{"compound": "orthorhombic CdO4Sn3", "space_group": "Pmm2", "method": "PBE+D3(BJ)", "calculated energy band gap [eV]": 0.00}
{"compound": "orthorhombic F4MgZn", "space_group": "Cmmm", "method": "RPBE", "calculated energy band gap [eV]": 5.16}
{"compound": "orthorhombic Ge3PbSe8", "space_group": "Cmmm", "method": "GGA-PBEsol", "calculated energy band gap [eV]": 0.00}
{"compound": "MgZn2O3", "space_group": "P3m1", "system": "+0.75% biaxial strain in the (0001) plane", "observed": "MgZn2O3 (alloy, P63mc): band gap 3.99 eV (film, optical transmission)", "method": "SCAN", "calculated energy band gap [eV]": 1.62}
{"compound": "WC-type TeZr", "system": "+0.75% biaxial strain in the (0001) plane", "method": "revPBE", "calculated energy band gap [eV]": 0.00}
{"compound": "hexagonal CP2Sc2Zn2", "space_group": "P-6m2", "system": "-3.6% biaxial strain in the (0001) plane", "method": "PW91", "calculated energy band gap [eV]": 0.00}
{"compound": "monoclinic Ga3In2Sb5", "space_group": "C2", "observed": "Ga0.6In0.4Sb (alloy, F-43m): band gap 0.4 eV (polycrystal, 300 K, electrical and optical)", "method": "HSE", "calculated energy band gap [eV]": 0.23}
{"compound": "WS2", "system": "sheet, +3% biaxial strain in its plane", "method": "GGA-PBEsol", "calculated energy band gap [eV]": 1.29}
{"compound": "tetragonal InN4Sc2Y", "space_group": "P4mm", "method": "HSE", "calculated energy band gap [eV]": 1.46}
{"compound": "trigonal Nb2O9Sr3Ti", "space_group": "P-3m1", "method": "GGA-PBEsol", "calculated energy band gap [eV]": 0.00}
{"compound": "L12 Pd3Sn", "space_group": "Pm-3m", "method": "HSE", "calculated energy band gap [eV]": 0.00}
{"compound": "hexagonal Mg2O4Si", "space_group": "P63mc", "observed": "Mg2O4Si (forsterite, Pnma): band gap 8.7 eV (300 K, normal-incidence specular reflectance)", "method": "HSE", "calculated energy band gap [eV]": 4.41}